Simulation summary

Within HSE06, alpha-GeTe (R3m, no. 160) (under uniaxial strain of +0.5% in the [11̄00] direction) is found to have a unit cell dimension a of 4.193 Å, a c of 10.92 Å, a crystallographic density Dx of 6.018 g/cc, an average distance from each atom to its closest neighbor of 2.813 Å, a minimum first-shell coordination distance d_min of Te of 2.813 Å and a longest Te bond length in the first coordination shell of 3.267 Å. Experimentally, unstrained GeTe (R3m) has a = 4.162, c = 10.672 Å (polycrystal, 295 K, XRD) and a density of 6.14 g/cm³.
CsNa2As (R-3m) was studied in HSE06, where its unit cell dimension a equals 5.062 Å, its c equals 18.72 Å, its crystallographic density Dx equals 3.044 g/cc and its average distance from each atom to its closest neighbor equals 3.141 Å.
FeB-type SiTi was studied in r2SCAN, where its unit cell dimension a equals 6.502 Å, its lattice constant b equals 3.635 Å, its c equals 4.988 Å, its crystallographic density Dx equals 4.279 g/cc and its average distance from each atom to its closest neighbor equals 2.476 Å. Experiment gives it a = 6.55, b = 3.64, c = 4.99 Å (published cell of synthetic SiTi, on the paper's own axes) and a density of 4.34 g/cm³ (FeB type).
orthorhombic FrHgLiSeTe (C222₁, no. 20) was studied in r2SCAN, where its unit cell dimension a equals 6.489 Å, its lattice constant b equals 15.58 Å, its c equals 6.456 Å, its crystallographic density Dx equals 6.486 g/cc and its average distance from each atom to its closest neighbor equals 2.964 Å.
trigonal MoN₄Nb₂Ti (P3m1, no. 156) was studied in PBEsol, where its unit cell dimension a equals 2.882 Å, its c equals 11.29 Å, its crystallographic density Dx equals 7.880 g/cc and its average distance from each atom to its closest neighbor equals 2.169 Å.
trigonal GaIn₂SeTe₂ (P3̄m1, no. 164) was studied in r2SCAN, where its unit cell dimension a equals 4.235 Å, its c equals 10.37 Å, its crystallographic density Dx equals 6.531 g/cc, its average distance from each atom to its closest neighbor equals 2.970 Å, its minimum first-shell coordination distance d_min of In equals 2.960 Å and its longest In bond length in the first coordination shell equals 3.044 Å.
Within r2SCAN, CoNiCu4 (P4/mmm) is found to have a unit cell dimension a of 2.477 Å, a c of 10.92 Å, a crystallographic density Dx of 9.218 g/cc and an average distance from each atom to its closest neighbor of 2.477 Å.
tetragonal AuCaGeZn₂ (I4mm, no. 107) was studied in r2SCAN, where its unit cell dimension a equals 4.162 Å, its c equals 11.12 Å, its crystallographic density Dx equals 7.591 g/cc and its average distance from each atom to its closest neighbor equals 2.664 Å.